Simulation summary

WMoS2Se2 (Cm, no. 8), atomically thin sheet, thickness 1 layer / PBE+D3(BJ) / electron affinity (EA): 3.78 eV
beta-HgS, (110)-oriented surface, t_film = 4.2 Å / DFT (r2SCAN) / electron affinity (EA): 4.28 eV
GaAlAs2 (P3m1), (11-20) surface, 16.0 Å film / r2SCAN+D4 / electron affinity (EA): 3.89 eV
Li3Bi (P6_3/mmc, no. 194), (0001)-oriented surface, t_film = 17.0 Å / RPBE / electron affinity (EA): 2.27 eV
CsBrF (I4/mmm, no. 139), (110)-oriented surface, t_film = 12.1 Å / DFT (PBEsol) / electron affinity (EA): 3.04 eV
β-Lu2Si2O7, (110)-oriented surface, t_film = 5.3 Å / DFT (PBE) / electron affinity (EA): 2.85 eV
zinc-blende CdTe (F-43m), (110) surface, 6.8 Å film / DFT (LDA) / electron affinity (EA): 3.96 eV; vs measured: CdTe (F-43m): electron affinity = 4.5 eV (300 K)
SnSiO4 (Cmmm), (010) surface, 9.7 Å film / HSE06@PBE / electron affinity (EA): 5.25 eV
AlSb (F-43m), (110) surface, 11.0 Å film / DFT (PBE) / electron affinity (EA): 4.25 eV; vs measured: electron affinity = 3.6 eV ((110) face, photoelectric threshold minus the band gap)
ordered SnS0.5Se0.5 (R-3m, no. 166), (11-20)-oriented surface, t_film = 4.2 Å / DFT (PBE) / electron affinity (EA): 3.53 eV
Mg3P2 (P-3m1), (11-20) surface, 8.3 Å film / vdW-DF-cx / electron affinity (EA): 3.18 eV
MgSiN2 (R3m, no. 160), (11-20)-oriented surface, t_film = 9.3 Å / DFT (PBE) / electron affinity (EA): 3.20 eV
TiSnS4 (C2/m, no. 12), atomically thin sheet, layer count 2 / r2SCAN+rVV10 / electron affinity (EA): 6.43 eV
YAgTe2 (P-42_1m, no. 113), (100)-oriented surface, t_film = 10.4 Å / HSE06@PBE / electron affinity (EA): 4.29 eV
diamond cubic Sn, (111)-oriented surface, H-terminated 7.5 Å slab / DFT (PBE) / electron affinity (EA): 4.18 eV
BiSbSe2Te (R3m), sheet, 1 layer / DFT (LDA) / electron affinity (EA): 4.83 eV
PbSnTe2 (P4/mmm), (110) surface, 13.0 Å film / DFT (PBE) / electron affinity (EA): 3.54 eV
Li4NH (I41/a), (001) surface, 12.3 Å film / DFT (r2SCAN) / electron affinity (EA): 1.17 eV
α-PbO (P4/nmm), sheet, 1 layer / DFT (LDA) / electron affinity (EA): 2.33 eV
MgSn5O6 (Pmm2, no. 25), atomically thin sheet, thickness 1 layer / PBE+D3(BJ) (remark: doubtful) / electron affinity (EA): 2.25 eV
InAlPSb (R3m, no. 160), (11-20)-oriented surface, t_film = 4.2 Å / DFT (r2SCAN) / electron affinity (EA): 3.59 eV
GaAl2P3 (I-4m2), (100) surface, 3.9 Å film / HSE06@PBE / electron affinity (EA): 3.44 eV
ferroelectric LiNbO3 (R3c, no. 161), (11-20)-oriented surface, t_film = 10.4 Å / vdW-DF2 / electron affinity (EA): 3.96 eV; vs measured: LiNbO3 (R3c): electron affinity = 1.5 eV
ordered GaSe0.5S0.5 (P3m1, no. 156), atomically thin sheet, layer count 4 / PBE+D3(BJ) (remark: doubtful) / electron affinity (EA): 4.76 eV